DFT results

Ru-Pt compound RuPt5 [P4/mmm, #123]
functional: r2SCAN+SOC
mean density of states in a window of roughly ±0.2 eV centred on EF: 1.278 states/eV per atom

antiperovskite CuCo3N, neutral missing Cu atom, 35-atom host supercell
functional: HSE06
cell spin magnetic moment: 38.76 μB
maximum atom-resolved spin moment: 1.913 μB

Zr2TaGe2 (zirconium tantalum germanide) [P4/mbm, #127], (100) surface plane, slab thickness = 3.5 Å
functional: HSE06
theoretical bandgap energy: 0.00 eV

TaNb3C2 (tantalum niobium carbide) [Pmn21, #31], neutral Nb-on-Ta antisite defect, 24-atom supercell, elemental reference states
functional: LDA
remark: doubtful: it includes the strain energy of another functional's geometry
formation enthalpy: 0.16 eV

WRh [Pmma], (100) surface, 13.2 Å film
functional: r2SCAN+rVV10
mean density of states in a window of roughly ±0.2 eV centred on EF: 0.710 states/eV per atom

NiTa2F12 (nickel tantalum fluoride) [P-1, #2]
functional: rVV10
E_form: -3.06 eV atom⁻¹

Cu3Nb2O8 (copper niobium oxide) [P-1, #2]
functional: r²SCAN
remark: not the ground state
mean density of states in a window of roughly ±0.4 eV centred on EF: 0.045 states/eV per atom
spin polarization around the Fermi energy: -26.90 %
maximum atom-resolved spin moment: 0.675 μB
observed: ordered moment = 0.89 μB (triclinic, polar helicoidal magnetic phase, powder, for Cu, 1.6 K)

SrCaMgP2 (strontium calcium magnesium phosphide), (110) slab, thickness t ≈ 8 Å (ordered-cell indices), Ba substitution at the outermost Ca sites
functional: GGA-PBEsol
electron affinity: 1.68 eV

AgZnAlTe3 (silver zinc aluminum telluride) [P1, #1]
functional: PET-OMat-S (machine-learned potential)
volume per atom: 30.9 Å3/atom

Ag3PSe4 [Pmn21], Cr substituting for Ag (site 2 of 2), 1 in 12
functional: SCAN+rVV10
cell spin magnetic moment: 5 μB
maximum atom-resolved spin moment: 4.087 μB

CrAlSe3 (chromium aluminum selenide) [Cmc21, #36]
functional: PBEsol+DMFT
largest screened d-shell local moment in the paramagnetic phase: 3.261 μB
largest instantaneous d-electron local moment: 3.456 μB

Zr-Pd-Zn compound ZrPd5Zn4 [P4/mmm, #123], (110) surface plane, slab thickness = 8.5 Å
functional: HSE06
remark: doubtful
mean density of states in a window of roughly ±0.2 eV centred on EF: 0.390 states/eV per atom